First-principles data

[r²SCAN] fcc aluminum: mean atomic volume = 16.0 Å³ per atom; vs experimental value: volume 16.41 Å³/atom (diffraction)
[GGA-PBEsol] NiCu2Pt (F-43m, cubic) (remark: doubtful: the cell is unstable against strain in DFT): stiffness matrix element C11 = 181.9 GPa, stiffness matrix element C12 = 217.9 GPa, stiffness matrix element C44 = 115.2 GPa
[GGA-PBEsol] zinc-blende boron phosphide (F-43m, cubic), uniaxial strain ∥ [111]: +0.75%: B_0 = 166 GPa; vs experimental value: unstrained BP (zinc blende, F-43m): bulk modulus 173 GPa (elastic measurements)
[GGA-PBE] rock-salt potassium bromide (Fm-3m, cubic): calculated E_gap = 4.32 eV; vs experimental value: optical gap 6.7 eV (lowest absorption peak)
[r²SCAN] ScTi2B6 (R-3m, rhombohedral): calculated E_gap = 0.00 eV
[HSE06@PBE] α-germanium telluride, under biaxial strain of +1.6% in the (0001) plane: calculated E_gap = 0.88 eV; vs experimental value: unstrained GeTe (R3m): optical gap 0.5 eV
[GGA-PBEsol] ScGaAl2N4 (P4mm, tetragonal), uniaxial strain ∥ [001]: +1%: B_0 = 225 GPa
[RPBE] ZnCS3 (R-3c, rhombohedral): CBM effective mass = 0.42 m_e
[PET-OMat-S (machine-learned potential)] fluorite-type platinum dialuminide, external pressure of 4.5 GPa: mean atomic volume = 17.0 Å³ per atom; vs experimental value: PtAl2 (Fm-3m) at ambient pressure: volume 17.20 Å³/atom (diffraction)
[GGA-PBEsol] wurtzite zinc sulfide: stiffness matrix element C33 = 150.7 GPa, stiffness matrix element C44 = 28.33 GPa, ν_VRH = 0.313, polycrystalline P-wave velocity = 5.431 km/s, S-wave velocity of the polycrystalline material = 2.833 km/s, elastic-constant Debye temperature T_D = 352.6 K; vs experimental value: C33 140 GPa (single crystal, ultrasonic), C44 29 GPa (single crystal, ultrasonic), Poisson's ratio 0.31 (single crystal); ZnS (F-43m): transverse speed of sound 2.78 km/s (from the shear modulus and density); ZnS (phase not stated): Debye temperature 306 K (298 K, from elastic constants, from room-temperature elastic constants); ZnS (sphalerite, F-43m): longitudinal speed of sound 5.31 km/s
[r2SCAN+rVV10] LiCd2P2 (I4/mmm, tetragonal): density of states within about 0.2 eV of the Fermi energy = 0.367 states/eV per atom
[GGA-PBEsol] Sn3SiC4 (P-43m, cubic): CBM effective mass = 0.72 m_e
[MS2] B2 MgPd, under biaxial strain of +2% in the (001) plane: calculated E_gap = 0.00 eV
[r²SCAN] TiTaVAl5 (P4/mmm, tetragonal): volumetric mass density = 5.561 g/cm³, average nearest-neighbour interatomic distance = 2.735 Å, unit cell dimension a = 3.867 Å, length of lattice vector c = 8.279 Å, average V-site bond length (12 nearest neighbors) = 2.784 Å
[SevenNet-l3i5 (machine-learned potential)] HfMoN2 (P-6m2, hexagonal): stiffness matrix element C44 = 123.5 GPa, ν_VRH = 0.371, polycrystalline P-wave velocity = 6.747 km/s, S-wave velocity of the polycrystalline material = 3.059 km/s, elastic-constant Debye temperature T_D = 461.2 K
[PET-OMat-S (machine-learned potential)] W3Nb (Pm-3m, cubic) (remark: doubtful: the cell is unstable against strain in DFT): stiffness matrix element C11 = 34.43 GPa, stiffness matrix element C12 = 349.9 GPa, stiffness matrix element C44 = -78.75 GPa